Si-II; SCC-DFTB (tight binding); atomic volume 16.6 A^3/atom; vs observed: Si (Fd-3m): volume = 20.02 Å³/atom (diffraction)
ordered Ge₀.₂₅Si₀.₇₅ (R3, no. 146); r²SCAN; computed widest gap in the density of states around EF 0.615 eV; computed energy separation between the highest filled and lowest empty states 0.615 eV
SrAl₄ (100) (I4/mmm, no. 139), 8.8 Å thick; r2SCAN+D4; DOS near EF (about ±0.2 eV) 0.383 states/eV per atom
rutile VO₂ (100) (P4₂/mnm, no. 136), 4.5 Å thick; GGA-PBEsol; DOS near EF (about ±0.2 eV) 0.396 states/eV per atom; electron spin polarization in an energy window around EF 97.70 %; maximum site-projected spin moment 0.764 μ_B
Zn4S3Se (Cm), (010) surface, 5.9 Å film; r2SCAN+rVV10 (remark: doubtful: it includes the strain energy of another functional's geometry); surface energy σ 0.66 J m⁻²
TiTaO₄ (I4₁md, no. 109), Pb-on-Ti substitution, 1 in every 6 substituted; r²SCAN; DOS near EF (about ±0.4 eV) 0.178 states/eV per atom; electron spin polarization in an energy window around EF 79.18 %; M_tot per cell 4 μ_B; maximum site-projected spin moment 0.608 μ_B
LiMoC₂ (11-20) (R-3m, no. 166), 7.7 Å thick; PET-OMAD-S (machine-learned potential); surface energy σ 1.04 J m⁻²
CoNiSi₄ (Imma, no. 74), neutral Ni monovacancy (site 2 of 2), 24-atom simulation cell; GGA-PBEsol; DOS near EF (about ±0.4 eV) 0.255 states/eV per atom